First-principles data

r2SCAN+SOC gives the (110) Al<sub>4</sub>RhRu<sub>3</sub> surface [P4/mmm] (8.4 Å film) a theoretical bandgap energy of 0.0 eV.
hybrid DFT (HSE06) predicts that the (001) ZnAs<sub>2</sub> surface [P4<sub>3</sub>2<sub>1</sub>2] (9.7 Å film) has a theoretical bandgap energy of 1.8 eV. Experimentally, bulk ZnAs2 (P21/c) has a band gap of 0.98 eV (300 K, exciton line in transmission plus binding energy).
CAM-B3LYP gives Ba<sub>2</sub>Ge<sub>2</sub>As<sub>3</sub>P [C2] a theoretical bandgap energy of 3.1 eV.
HISS gives the (0001) surface of ZrCu3 [P63/mmc] (4.2 Å film) a theoretical bandgap energy of 0.0 eV.
MGGAC gives the (110) AlNi<sub>2</sub>Ta surface [Fm-3m] (6.3 Å film) a theoretical bandgap energy of 0.0 eV. As measured, bulk AlNi2Ta (Heusler, Fm-3m) has a band gap of 0 eV (a metal, no gap).
DFT (r2SCAN) predicts that CsCaHCl2 [P4/mmm] has a theoretical bandgap energy of 3.9 eV.
DFT (PBEsol) predicts that SnRu<sub>2</sub>La<sub>2</sub>Si [P4mm] has a theoretical bandgap energy of 0.0 eV.
hybrid DFT (HSE06) gives a (110) slab of CrTa<sub>3</sub> (about 9 Å thick, with Mn for the outermost Cr) a theoretical bandgap energy of 0.0 eV.
hybrid DFT (HSE06) gives the (311) Rh<sub>3</sub>Sc surface [Pm-3m] (4.7 Å film) a theoretical bandgap energy of 0.0 eV.
WC gives the (100) Hg<sub>2</sub>CdS<sub>3</sub> surface [Imm2] (4.1 Å film) a theoretical bandgap energy of 1.8 eV.
LDA+SOC predicts that the (100) Ga<sub>5</sub>P<sub>3</sub>As<sub>2</sub> surface [Imm2] (5.9 Å film) has a theoretical bandgap energy of 0.4 eV. Experimentally, bulk GaAs0.4P0.6 (alloy, F-43m) has a band gap of 2.1 eV (300 K).
DFT (r2SCAN) gives ScZn2Ga2 [I4/mmm] a theoretical bandgap energy of 0.0 eV.
DFT (r2SCAN) predicts that the (010) TlF<sub>3</sub> surface [Pnma] (10.6 Å film) has a theoretical bandgap energy of 2.3 eV.
HSE12s predicts that the (100) AlAgMg<sub>2</sub>S<sub>4</sub> surface [I-42m] (11.3 Å film) has a theoretical bandgap energy of 2.5 eV.
hybrid DFT (HSE06) predicts that the (110) CrNbN surface [P4/nmm] (8.5 Å film) has a theoretical bandgap energy of 0.0 eV.
HISS predicts that the (110) La<sub>5</sub>Mg<sub>4</sub>Ca surface [P4/mmm] (8.3 Å film) has a theoretical bandgap energy of 0.0 eV.